First-principles data

compound; space group; system; method; remark; highest zone-center phonon [cm-1]; experimental value
monoclinic Ag2SiTe3; No. 9; -; MACE-MPA-0 (machine-learned potential); without LO-TO splitting; 324; -
hexagonal CaGa2P2; No. 194; P = 3 GPa; LDA; without LO-TO splitting; 343; -
rutile MgF2; P42/mnm; -1.5% biaxial strain in the (001) plane; PBE; without LO-TO splitting; 513; unstrained MgF2 (rutile, P42/mnm): highest zone-centre phonon = 511.2 cm⁻¹ (single crystal, 300 K, Raman spectroscopy)
triclinic TiSn2HfO8; No. 2; -; PBEsol; without LO-TO splitting; 764; -
rhombohedral InGa3P4; No. 160; -3% (0001) biaxial strain; PBEsol; without LO-TO splitting; 392; -
Ge2SSe; -; 2D sheet, +1% in-plane biaxial strain; PBEsol; without LO-TO splitting; 315; -
CuCd; Pm-3m; on the lattice of CuZn; PET-OMat-S (machine-learned potential); without LO-TO splitting; 250; -
In2AlGaSe6; Cm; -; MACE-MPA-0+D3(BJ) (machine-learned potential); without LO-TO splitting; 270; -
rhombohedral perovskite BiAlO3; -; -; MACE-MPA-0 (machine-learned potential); without LO-TO splitting; 680; -
magnesite (MgCO3); No. 167; P = 5 GPa; PBEsol; without LO-TO splitting; 1471; MgCO3 (R-3c) at ambient pressure: highest zone-centre phonon = 1446 cm⁻¹ (single crystal, Raman)
tetragonal Te3MoO12; No. 123; -; PET-MAD-S 1.6 (machine-learned potential); without LO-TO splitting; 977; -
tetragonal SnSb; No. 123; uniaxially strained by +1.5% along [110]; PET-OMAD-S (machine-learned potential); without LO-TO splitting; 124; -